First-principles data

crystal  space group  case  functional  remark  result  expt.
hexagonal titanium(IV) telluride (TiTe2)  P6_3mc  -  PBEsol+DMFT  -  calculated band-gap energy 0.00 eV  TiTe2 (P-3m1): band gap 0 eV (metallic, no gap)
monoclinic YLuCl2Br4  C2  +0.75% biaxial strain parallel to (001)  r2SCAN+D3(BJ)  -  E_strain 0.326 meV atom⁻¹; avg. in-plane stress (+ = tension) 0.303 GPa  -
orthorhombic intermetallic IrRh3Ni12  Imm2  -  r²SCAN  -  mass density 9.735 g/cm3; mean nearest-neighbour (NN) spacing 2.364 Å; a-axis lattice constant 4.034 Å; lattice parameter b 14.59 Å; length of lattice vector c 6.985 Å; mean distance between the Ni site and its first-shell neighbors 2.565 Å  -
tetragonal ZnCoTe2 (zinc cobalt telluride)  P-4m2  -  LDA  doubtful: it relaxed to a cell whose proportions differ from the given one's by over 8%  total magnetic moment per atom 0.00 μB/atom  -